At the DFT (PBEsol) level, RbLaPbF6 [P3] shows a mean atomic volume of 16 Å3/atom. According to PET-MAD-S 1.6 (machine-learned potential), Pd2AuZn3 [P4/mmm] (under 5 GPa) has a mean atomic volume of 14 Å3/atom. At the r2SCAN meta-GGA level, Ti2NbV2Fe [C2/m] shows a mean atomic volume of 15 Å3/atom. According to DFT (PBEsol), Au2ZnSiS4 [I-42m] has a mean atomic volume of 20 Å3/atom. According to rVV10, SnMoS4 [Cm] ((100) plane strained biaxially by +3%) has a mean atomic volume of 22 Å3/atom. According to r2SCAN+rVV10, Ba2CoGa [R3m] has a mean atomic volume of 35 Å3/atom. According to MACE-MPA-0 (machine-learned potential), Sr2PtZn3 [R-3m] has a mean atomic volume of 21 Å3/atom. According to DFT (PBEsol), ordered Hf0.25Zr0.75Ag2 [Immm] has a mean atomic volume of 18 Å3/atom. At the r2SCAN meta-GGA level, Al2NP [Pmn2_1] ((001) plane strained biaxially by +3%) shows a mean atomic volume of 15 Å3/atom. According to HSE06 hybrid DFT, Al3N2P [I-4m2] has a mean atomic volume of 13 Å3/atom. Experimentally, Mg2GeO4 (Fd-3m) has a volume of 10.01 Å³/atom (diffraction). According to rigid-ion Morse (force field), Mg2GeO4 [Cmc2_1] has a mean atomic volume of 10 Å3/atom. At the DFT (PBEsol) level, W2Mo4Co3Ru [Amm2] (remark: doubtful) shows a mean atomic volume of 14 Å3/atom. According to PET-OMat-S (machine-learned potential), ordered RuNiGe0.5Si0.5 [P4mm] has a mean atomic volume of 13 Å3/atom. According to DFT-LDA, KIrS2 [R3m] (-1.5% [0001] uniaxial strain) has a mean atomic volume of 19 Å3/atom. According to AM05, WRh2Ni [I4/mmm] has a mean atomic volume of 13 Å3/atom. According to r2SCAN meta-GGA, Sc2Se3 [R-3c] has a mean atomic volume of 24 Å3/atom. At the HSE06 hybrid DFT level, Sr2Ag2HfSe5 [C2/m] shows a mean atomic volume of 25 Å3/atom. When CdSe (P63mc) is measured, the volume is 28.05 Å³/atom (diffraction). According to HSE06 hybrid DFT, rocksalt CdSe has a mean atomic volume of 23 Å3/atom. According to r2SCAN meta-GGA, VMo3 [P4/mmm] has a mean atomic volume of 15 Å3/atom. At the DFT (PBEsol) level, Lu2PdAg [P4/mmm] shows a mean atomic volume of 20 Å3/atom. At the PBE0 level, Pb2Ag2SeTeF2 [P4mm] shows a mean atomic volume of 22 Å3/atom. According to SG4, ZrPdLi [Fmm2] has a mean atomic volume of 17 Å3/atom. At the r2SCAN meta-GGA level, PdAu2Sn4 [R-3m] (+2% [0001] uniaxial strain) shows a mean atomic volume of 23 Å3/atom. Experiment gives CsAgBr2 (Cmcm) a volume of 33.86 Å³/atom (diffraction). At the TM level, CsAgBr2 [R-3m] shows a mean atomic volume of 33 Å3/atom. At the DFT (PBEsol) level, PbZn3Hg2S5Se [Cm] shows a mean atomic volume of 23 Å3/atom. According to PET-OMat-S (machine-learned potential), Cu3AgBr4 [P-43m] has a mean atomic volume of 25 Å3/atom. According to DFT (PBEsol), Zr3Pd4As4 [I-42m] has a mean atomic volume of 20 Å3/atom. According to DFT (PBEsol), CsTlZrF6 [P312] has a mean atomic volume of 24 Å3/atom. According to DFT (PBEsol), HfSnSi2O8 [I-4m2] has a mean atomic volume of 11 Å3/atom. According to DFT (PBEsol), YAlN2 [P3m1] ((10-10) plane strained biaxially by -1%) has a mean atomic volume of 14 Å3/atom. According to DFT (PBEsol), LiCuIn2Te4 [I-4] has a mean atomic volume of 31 Å3/atom. According to r2SCAN meta-GGA, CaZrN2 [R-3m] (under 8 GPa) has a mean atomic volume of 13 Å3/atom.